Computed values

Crystal & Space group & System & lab value & Theory & Calculated band gap [eV] \\
\hline
matlockite-type BiOI & - & nanosheet, 2-layer stack & bulk BiOI (P4/nmm): band gap 1.8 eV & LDA & 1.41 \\
Ga2Te3 & R-3m & - & Ga2Te3 (F-43m): band gap 1.3 eV & RPBE & 0.00 \\
ZnCd7Te8 & No. 156 & - & - & PBEsol & 0.72 \\
anatase TiO2 & I41/amd & (110) surface, 6.7 Å film & bulk TiO2 (anatase, I41/amd): band gap 3.2 eV & PBEsol & 2.19 \\
Ge (0001) surface & No. 194 & d_slab = 5.0 Å & - & LDA (VWN) & 0.00 \\
InAlPAs (010) surface & No. 6 & d_slab = 18.4 Å & - & PBE0@PBE & 2.25 \\
GaS & - & nanosheet & - & PBE & 2.35 \\
MoReS4 & No. 6 & - & - & optB86b-vdW & 0.00 \\